Calculated properties

Rh₃W [P6₃/mmc] by MACE-MPA-0 (machine-learned potential) => volume 14.4 Å^3/atom; vs lab value: volume = 14.00 Å³/atom (diffraction)
Cr₂FeS₄ [C2/m] by HSE => volume 13.4 Å^3/atom; vs lab value: Cr2FeS4 (Fd-3m): volume = 17.85 Å³/atom (diffraction)
scheelite-type BaWO4 [I41/a], at 6 GPa by GGA-PBEsol => lowest zone-center optical phonon frequency (negative if imaginary) 51.78 cm-1, orientationally averaged electronic relative permittivity ε_r,∞ 3.795, directionally averaged long-wavelength refractive index 1.948, Δn (n_e − n_o) 0.009; vs lab value: BaWO4 (I41/a) at ambient pressure: refractive index = 1.84
AsRhZr [F-43m] by GGA-PBEsol (remark: without LO-TO splitting) => ω_max(Γ) 227 cm-1
NbTi₆V₂Zn₃ [Cmmm] by optB88-vdW => formation energy -0.10 eV atom⁻¹
AuMgPtSc [F-43m] by r²SCAN => density 10.95 g cm⁻³, average nearest-neighbor distance 2.833 Å, cell length a 6.542 Å, avg. NN distance at the Au site (8 neighbors) 2.833 Å
SrPdSb [P63/mmc] by HSE => K_0 59 GPa
Hf₂Si [I4/mcm], (001) plane strained biaxially by +2.4% by BEEF-vdW => ΔE vs. the undeformed cell 19.84 meV/atom, average in-plane stress (σ_xx + σ_yy)/2 (tensile > 0) 6.899 GPa
B₂O₆PbZr [R-3] by SevenNet-l3i5 (machine-learned potential) => volume 12.8 Å^3/atom
CdMgS₄Zn₂ [P-42m], biaxially strained by +2% in the (001) plane, cell otherwise fixed by GGA-PBEsol => lowest zone-center optical phonon frequency (negative if imaginary) 71.38 cm-1
MnTi₂V₂ [I4/mmm] by HSE => theoretical energy band gap 0.00 eV
zinc-blende BeO by GGA-PBEsol => lattice thermal conductivity at 300 K, averaged over x, y and z 423.8 W/mK, lattice thermal conductivity (κ_xx + κ_yy + κ_zz)/3 at 300 K with one isotope per element 434.8 W/mK; vs lab value: BeO (P63mc): thermal conductivity = 2.1 W/(cm K) (density 2.8 g/cm3)
Br₂CdCl₂K₂ [I4/mmm], in the unit cell of Rb₂CdCl₂Br₂ by PBE0 => theoretical energy band gap 4.72 eV
FePdZr₄ [P4/mmm] by GGA-PBEsol => K_0 130 GPa
CsO₂Rb [C222₁] by GGA-PBEsol => K_0 30 GPa
W2IrRh [P4/mmm] by WC => density of states N(E) averaged over approximately E_F ± 0.2 eV 0.482 states/eV per atom, mean Fermi speed 6.767 10⁵ m/s
Ti5Cr [P4/mmm] by HSE => formation energy 0.27 eV atom⁻¹
AsIn₄PSb₂ [Cm], shear strain of +3.6% between the [010] and [100] directions by r²SCAN0 (remark: doubtful: the step to a band edge, which was taken from another method's bands, may not hold here) => theoretical E_g^dir 1.182 eV
AsIn₃P₂ [P3m1] by rMGGAC => theoretical E_g^dir 1.480 eV
GaInP₂ [Cmmm], under 3 GPa pressure by B1WC => theoretical energy band gap 1.90 eV; vs lab value: GaInP2 (phase not stated): band gap = 1.83 eV (p-type layer in tandem cell)
Ni2AgAl3 [Cmmm] by GAM => formation energy -0.35 eV atom⁻¹
Bi₂Li₂PbSr [P-3m1] by r²SCAN => volume 28.1 Å^3/atom
Hf₂N₄NbTi [P2/m] by HSE03 => theoretical energy band gap 0.00 eV
O₆PbSrTe [P312] by r²SCAN => formation energy -1.65 eV atom⁻¹